At the Stillinger-Weber (force field) level, zinc-blende CdTe (F-43m, cubic) (+3.6% [001] uniaxial strain, lateral dimensions fixed) shows an E_strain of 6.006 meV atom⁻¹ and a uniaxial stress (tension positive) of 1.529 GPa.

At the DFT-r2SCAN level, hexagonal Zn4CrGaO7 (P6_3/mmc, hexagonal) shows a highest spin magnetic moment among all atomic sites of 3.000 μ_B.

At the PBE0@PBE level, 4H-ZnSe shows a computed smallest direct gap of 3.169 eV. Measurements on ZnSe (zincblende, F-43m) find a band gap of 2.7 eV (298 K).

At the DFT-PBE level, trigonal HgZnS2 (P3m1, trigonal) shows a Debye temperature Θ_D from the average sound velocity of 224.2 K.

At the MACE-MPA-0 (machine-learned potential) level, cubic Ce3Ga (Pm-3m, cubic) (under 2 GPa) shows an atomic volume of 24.3 Å^3/atom.

At the DFT-PBEsol level, orthorhombic PdInSn (Amm2, orthorhombic) (remark: doubtful) shows a N(E) within ~0.2 eV of E_F of 0.460 states/eV per atom.

At the DFT-PBE level, hexagonal Sc4GeAlC2 (P-6m2, hexagonal) (uniaxial strain ε = -1.5% along [0001]) shows a N(E) within ~0.2 eV of E_F of 0.421 states/eV per atom, an E_strain of 2.575 meV atom⁻¹ and a uniaxial stress (tension positive) of -2.924 GPa.

At the PBE0@PBE level, GaAlO3 (P1) (on the lattice of InAlO3) shows a computed smallest direct gap of 4.015 eV. As measured, GaAlO3 (alloy, R-3c) has a band gap of 6.45 eV (film, XPS energy-loss onset).

At the DFT-PBEsol level, tetragonal Na2MnNiO4 (I-4m2, tetragonal) ((100) biaxial strain, ε = -1.6%) shows a net spin moment of 0.41 Bohr magnetons per atom.

At the DFT-PBEsol level, an atomically thin sheet of GeInSbTe4 (keeping the GeBiSbTe4 lattice) (remark: doubtful) shows an ionization potential (IP) of 5.00 eV.

At the DFT (LDA) level, trigonal Hg3S2Se (P3m1, trigonal) (keeping the Cd3S2Se lattice) shows a computed VBM–CBM gap of 0.00 eV.

At the DFT-PBEsol level, wurtzite GaSb (P63mc) shows an atomic volume of 28.5 Å^3/atom.

At the DFT-PBE level, trigonal Ga3AlSb4 (P3m1, trigonal) shows an atomic volume of 30.0 Å^3/atom.

At the PET-OMAD-S (machine-learned potential) level, orthorhombic Hf2NbN3 (Cmmm, orthorhombic) shows a ΔE_f of -1.70 eV/atom.

According to DFT-r2SCAN, wurtzite HgS (remark: doubtful: it includes the strain energy of another functional's geometry) has an E − E(Cmcm) of -237.1 meV atom⁻¹.

According to DFT-PBE, hexagonal CsInO2 (P6_3/mmc, hexagonal) has an electron effective mass of 0.30 m₀.

According to DFT-r2SCAN, orthorhombic TaWGe2Si2 (Amm2, orthorhombic) has an atomic volume of 14.7 Å^3/atom.

According to WC, hexagonal CoFe (P-6m2, hexagonal) ((0001) biaxial strain, ε = -1%) has a N(E) within ~0.2 eV of E_F of 1.599 states/eV per atom, an avg. Fermi velocity v_F of 2.290 10⁵ m/s, a spin polarisation near the Fermi level of -42.22 % and a highest spin magnetic moment among all atomic sites of 2.203 μ_B. Experiment gives unstrained Fe0.5Co0.5 (B2, Pm-3m) an ordered moment of 3 μB (for Fe, ordered alloy, approximate value, polarised neutron diffraction).

At the SevenNet-0 (machine-learned potential) level, orthorhombic AlTaS4 (Cmmm, orthorhombic) shows a ΔE_f of -0.88 eV/atom.

According to DFT-PBEsol, Hg2SSe (R3m) has a K_0 of 55 GPa.

At the CHGNet 0.3.0 (machine-learned potential) level, a sheet of ZrNCl (+2.4% biaxial strain in its plane) shows an E_strain of 6.833 meV atom⁻¹ and an avg. in-plane σ_2D (tension > 0) of 1.826 N/m.

At the PBE+D3(BJ) level, double perovskite Ba2ScNbO6 shows an atomic volume of 14.0 Å^3/atom.

According to SevenNet-l3i5 (machine-learned potential), tetragonal Sr3NbHf2O9 (P4/mmm, tetragonal) has an elastic stiffness coefficient c44 of 59.62 GPa, a VRH Poisson's ratio of 0.291, a longitudinal acoustic velocity (polycrystalline average) of 6.365 km s⁻¹, an isotropic aggregate V_S of 3.456 km s⁻¹ and a Debye temperature Θ_D from the average sound velocity of 475.8 K.

According to DFT-r2SCAN, orthorhombic Ba3HfTi2O9 (Amm2, orthorhombic) has an atomic volume of 13.6 Å^3/atom.

At the DFT-PBE level, SrZrNi4Si4 (P4mm) shows a ΔE_f of -0.66 eV/atom.

At the MACE-MPA-0 (machine-learned potential) level, orthorhombic YInAl2N4 (Pmmm, orthorhombic) shows an atomic volume of 11.6 Å^3/atom.

At the GFN1-xTB (tight binding) level, monoclinic Ti3CN2 (C2/m, monoclinic) (C2/m ordering) shows a K_0 of 247 GPa.

At the PBE+U level, AgNi2F7 (C2/c) shows a highest spin magnetic moment among all atomic sites of 1.720 μ_B.

According to SevenNet-0 (machine-learned potential), tetragonal In2NAs (P-4m2, tetragonal) has an atomic volume of 22.4 Å^3/atom.

According to DFT-PBEsol, monoclinic HfZrSn2Se8 (C2, monoclinic) ((010) biaxial strain, ε = -1%) has an electron effective mass of 0.61 m₀.

At the MACE-MPA-0 (machine-learned potential) level, CaAl2ZrO6 (Imm2) shows a ΔE_f of -3.22 eV/atom.

At the DFT-r2SCAN level, an atomically thin sheet of ScTeCl shows a ΔE_f of -1.60 eV/atom.